First-principles data

At the r2SCAN+rVV10 level, Na₂SnSe₃ (Cc) shows an E_form of -0.9 eV atom⁻¹.
According to r²SCAN, Mo₃CoB₃ (Cmcm) has an elongation of the equilibrium crystal habit of 1.01, a flatness of the equilibrium crystal shape of 1.01, an area fraction of the dominant facet family in the Wulff shape of 26 %, an average surface energy of the equilibrium crystal shape of 3.272 J m-2, a formation energy at a particle size of 5 nm of -0.221 eV atom⁻¹ and a Wadell sphericity of the Wulff polyhedron of 0.95.
According to HSE06, YInS₃ (Pnma) has a computed energy gap of 2.6 eV.
At the r2SCAN+rVV10 level, Cu(111) surface shows a vacuum work function of 5.0 eV. Measurements on it find a work function of 4.94 eV (fcc, (111) face, photoemission spectral width with He I).
According to the study of a defect (r2SCAN, against HSE06's band edges), Asᵢ in SnSi₂O₆ (C2/c) has an E_f(defect) at E_F = (E_V + E_C)/2 for the most favorable chemical potentials of 2.59 eV and a midgap interstitial formation energy E_form relative to the elemental phase of 2.59 eV.
According to HSE06, GeSiSe₃ (P2₁/c) has a computed E_g (direct) of 2.36 eV and a computed band gap in the presence of spin-orbit coupling of 2.33 eV.
According to r²SCAN, Sr₃NiZn₂ (Pnma) has an average volume per atom of 30 Å^3/atom.
According to r²SCAN, VFe (Fd3̄m) has a shear modulus of 111 GPa and a Young's modulus of elasticity of 272 GPa. Experimentally, VFe (Pm-3m) has a shear modulus of 65.6 GPa (ultrasonic pulse-echo).
According to r²SCAN, Sc₄HfN₄ (Cm) has an average volume per atom of 13 Å^3/atom.
At the r²SCAN level, Bi₁₅Mg₃₂SbO₇₂ (P3) shows an average volume per atom of 11 Å^3/atom.
At the HSE06+D3 level, Mn(NO₃)₂ (Pa3̄) shows an average volume per atom of 12 Å^3/atom. Experimentally, it has a volume of 11.85 Å³/atom (diffraction).
At the r²SCAN level, Ba₂Mg₁₆In (R3m) shows an E_form of -0.1 eV atom⁻¹.
According to DD-r2SCANH with spin-orbit coupling, ordered CdSiAs₀.₅P₁.₅ (C2) has a computed energy gap of 2.0 eV.
According to r²SCAN, Pd₅AlP(102) surface (P4/mmm) has a surface energy of 1.7 J m-2.
According to r2SCAN+U, YCu8Mn7O16 (P-1) (remark: the magnetic order is undecided) has a magnetization M of 0.1 μ_B/atom.
At the a hydrogen-like model (on r2SCAN's band mass) level, Mg on Ga's site in wurtzite GaN (P63mc) (remark: a hydrogen-like estimate) shows an acceptor level above the VBM of 0.14 eV and an ionization energy of the deepest defect level, measured from the nearer band edge of 0.14 eV.
According to r²SCAN, NaHg₂O₂I (P6₂22) has an E_form of -0.8 eV atom⁻¹.
According to r2SCAN+rVV10, CdBe₄Te₅ (I4̄) has a density of 5.32 g/cc, a signed distance to the hull of all other phases (positive above) of 23 meV per atom and a cohesion energy of 3.38 eV atom⁻¹.
According to r²SCAN, MoPd3 (R-3m) has an E_form of 0.0 eV atom⁻¹.
At the r²SCAN level, V₇Zn (R3̄m) shows a density of 6.55 g/cc, a signed distance to the hull of all other phases (positive above) of 24 meV per atom, a cohesion energy of 4.27 eV atom⁻¹ and a total density of states (TDOS) at E_F of 0.95 per eV per atom.
According to r²SCAN, NdMn₂Si₂ (I4/mmm) has an average volume per atom of 18 Å^3/atom. Measurements on it find a volume of 16.99 Å³/atom (diffraction).
According to r²SCAN, Ti₆ZnSn (Pm3̄) has a largest site-resolved magnetic moment of 0.55 μB, a μ_0M_s of 0.00 T, a modulus of the electron spin polarization P(E_F) of 0.00 % and an energy by which FM order is favored over the best competing order of -10 meV per magnetic atom.
At the a hybrid's calculation of manganese's light (HSE06 ΔSCF on r2SCAN+U's structure, scaled to measurement) level, ordered Cd₀.₂Zn₀.₈Se₀.₈S₀.₂ (Imm2) shows an E_em(Mn²⁺) of 2.191 eV.
According to r²SCAN, the (11-20) surface of ZnIn2GeO6 (R3) has a surface energy of 1.4 J m-2.